First-principles data

wadeite-type K2O9Si4 / r2SCAN / cohesive energy per atom: 5.92 eV atom⁻¹
hexagonal Pb3Zr5 in P63/mcm, #193 / HSE06 / volume per atom: 23.2 Å^3/atom; vs observed: volume = 23.04 Å³/atom (diffraction)
wurtzite InN in P63mc, #186 / r2SCAN+D3 / speed of sound for longitudinal waves: 5.62 km s⁻¹ / shear-wave speed: 2.85 km s⁻¹ / θ_Debye: 382 K; vs observed: Debye temperature = 660 K (wurtzite, calorimetric, calorimetry)
tolbachite (Cl2Cu) / revTPSS (remark: it relaxed far from the starting structure) / spin moment at the Cu site: 0.53 μ_B; vs observed: ordered moment = 0.5 μB (monoclinic layered, for Cu, 2 K, neutron powder diffraction)
orthorhombic GaGd4S9Sb in Aea2, #41, on the r2SCAN structure / PBE0 / calculated minimum direct band gap: 3.86 eV; vs observed: band gap = 2.41 eV (orthorhombic)
YAB (YAl3(BO3)4) in R32 / revPBE / isotropic modulus of rigidity: 81.9 GPa / E_iso: 213 GPa / isotropic Poisson's ratio: 0.299 / elastic stiffness coefficient c11: 367 GPa / elastic stiffness coefficient c12: 180 GPa / elastic stiffness coefficient c13: 80.2 GPa; vs observed: C11 = 404.7 GPa (295 K, ultrasonic pulse-echo), C12 = 211.4 GPa (295 K, ultrasonic pulse-echo), C13 = 97.5 GPa (295 K, ultrasonic pulse-echo)
NaCl-type BaS / rVV10 / ΔHf: -2.24 eV atom⁻¹; vs observed: formation enthalpy = -110 kcal/mol, or -2.39 eV/atom (298 K)
CdSb in Pbca / r2SCAN+D3 / lattice parameter a: 6.489 Å / lattice parameter b: 8.276 Å / length of lattice vector c: 8.571 Å; vs observed: a = 6.47 Å (300 K, on the paper's own axes)
CdI2-type Cl2Ti / LDA / lattice parameter a: 3.179 Å / length of lattice vector c: 6.192 Å; vs observed: a = 3.561, c = 5.875 Å
tetragonal AuSi3Sr in I4mm, #107 / optB86b-vdW / volume per atom: 19.4 Å^3/atom
zinc-blende BP in F-43m / HSE06 / lattice parameter a: 4.525 Å; vs observed: a = 4.538 Å
cubic AsYb in Fm-3m, #225 / optB86b-vdW / elastic stiffness coefficient c33: 160 GPa / elastic stiffness coefficient c44: 17.6 GPa / elastic stiffness coefficient c66: 17.6 GPa; vs observed: C44 = 47 GPa (NaCl structure, single crystal, Brillouin scattering)